Compound, Space group, System, Theory, Result, observed
Ba3Cu2P4, C2/m, -, DFT-PBEsol, formation enthalpy -0.79 eV/atom, -
CdZn3S4, I-42m, -, DFT-PBEsol, K0 74 GPa, -
SbNO2F6, Cmmm, at 8 GPa, HSE06+D3, calculated smallest valence-to-conduction band gap at the same k-point 6.388 eV; median energy of optical excitations 14.35 eV, -
Mg2Zn2S2TeSe, Pm, on the lattice of Mg2Cd2S2TeSe, SOGGA11-X, lowest photon energy hν with α ≥ 10 μm⁻¹ 4.993 eV; reflectance (589 nm) 12.78 %; refractive index at 589 nm 2.112; k at 589 nm 0.000; refractive index at 193 nm 3.044; k at 193 nm 0.974, -
LaRuIrAsP, C222, -, DFT-PBEsol, formation enthalpy -0.90 eV/atom, -
K4Cd4As2BiSb, I4mm, -, DFT-HSE06, calculated band-gap energy 0.55 eV, -
Ne, Im-3m, -, HSE06+D3, calculated band-gap energy 14.62 eV, Ne (Fm-3m): band gap 21.48 eV
ZnNiN, P4/mmm, -, vdW-DF3-opt1, K0 165 GPa, -
In2B2As3Sb, Fmm2, -, AM05, calculated band-gap energy 0.00 eV, -
AgCu4CoSn2, Pmm2, (010) in-plane biaxial strain of +2%, optPBE-vdW, calculated band-gap energy 0.00 eV, -
PtSe2, P21/c, -, r²SCAN+rVV10, calculated smallest valence-to-conduction band gap at the same k-point 1.340 eV, -
KTaO3, Pm-3m, +2% biaxial strain in the (110) plane, DD-PBE0, calculated band-gap energy 3.48 eV, "unstrained KTaO3 (Pm-3m): band gap 3.6 eV (powder, diffuse reflectance absorption spectroscopy)"